Ra2Si (Fm-3m), (311) surface plane, 9.7 Å thick by DFT (PBEsol) → calculated band gap 0.00 eV
AlIr2Mo (P4/mmm), (110) surface plane, 6.0 Å thick by HSE06 hybrid DFT → calculated band gap 0.00 eV
Pt2Ta, film, in (001) orientation,, ~10 Å thick by DFT (PBEsol) → calculated band gap 0.00 eV
V2TiC2 (Immm), (010) surface plane, 8.0 Å thick by optB86b-vdW → calculated band gap 0.00 eV
AuCaSrN (Cmcm), (110) surface plane, 10.8 Å thick by HSE06 hybrid DFT → calculated band gap 0.45 eV
mu-Fe6Nb7 by PBEsol+DMFT → calculated band gap 0.00 eV
TmMg (Pm-3m) by DFT (PBEsol) → calculated band gap 0.00 eV
ordered LiAl0.5Ga0.5Se2 (C2) by M08-SO → calculated band gap 5.26 eV
In3Ti (I4/mmm), (100) surface plane, 6.2 Å thick by HSE06 hybrid DFT → calculated band gap 0.00 eV
ScGe (Pnma), (001) surface plane, 5.4 Å thick by HSE06 hybrid DFT → calculated band gap 0.00 eV
YCuSb2 (P4/nmm), (100) surface, 10.6 Å film by HSE06 hybrid DFT → calculated band gap 0.00 eV
ordered CaY2Al0.5Ga0.5O (I4/mmm) by HISS → calculated band gap 0.00 eV
ordered InP0.5As0.5 (Pmn2_1) by HISS → calculated band gap 1.05 eV
pyrite-type ZnSe2 by HSE06@PBE → calculated band gap 1.61 eV
Y5PtAu4 (P4/mmm) by DFT-LDA → calculated band gap 0.00 eV
VW2Ta2C5 (I4/mmm), (110) surface plane, 8.7 Å thick by HSE06 hybrid DFT → calculated band gap 0.00 eV
Sn4InCu2Au (P-3m1), (10-10) surface plane, 11.3 Å thick by HSE03 → calculated band gap 0.00 eV
Zr5ScN6 (C2/m), (010) surface plane, 9.6 Å thick by DFT (PBEsol) → calculated band gap 0.00 eV
GaMg3 (Pm-3m), (111) surface plane, 10.0 Å thick by HSE06 hybrid DFT → calculated band gap 0.00 eV
ordered PbSnS1.5Se0.5 (P4mm), (110) surface plane, 14.7 Å thick by SCAN → calculated band gap 0.67 eV
ordered NiSe0.5S1.5 (P-3m1), ultrathin sheet, layer number N = 1 by PBEsol+DMFT → calculated band gap 0.00 eV
Bi2MgSr2 (Cmc2_1), (110) surface plane, 4.7 Å thick by r2SCAN meta-GGA → calculated band gap 1.27 eV
InPd2Tb2 (P4/mbm), (100) surface plane, 3.8 Å thick by PBEsol+SOC → calculated band gap 0.00 eV
Nb10Ti (C2/m), (001) surface plane, 6.2 Å thick by HISS → calculated band gap 0.00 eV
ordered K0.5Rb1.5CdCl2Br2 (Amm2) by HSEsol → calculated band gap 3.92 eV
Rh2Pd3, (0001) film, about 11 Å thick ({111} on the underlying cubic axes), with Ru for the outermost Rh by HISS → calculated band gap 0.00 eV
NaO (C2/m) by PBEsol+D3 → calculated band gap 2.17 eV
KSnF3 (R-3), (10-11) surface, 21.4 Å film by DFT (PBEsol) → calculated band gap 3.59 eV
K2Sn4SeS7 (P1) by LC-ωPBE → calculated band gap 7.50 eV
CoNi2Zn (R-3m), (10-10) surface, 5.8 Å film by r2SCAN meta-GGA → calculated band gap 0.00 eV
ScRhCuAl (F-43m), (110) surface, 8.7 Å film by SG4 → calculated band gap 0.00 eV
GeO2 (Pna2_1), (100) surface plane, 5.2 Å thick by HSEsol → calculated band gap 5.49 eV; vs measured: bulk GeO2 (rutile, P42/mnm): band gap = 4.68 eV (10 K, optical absorption)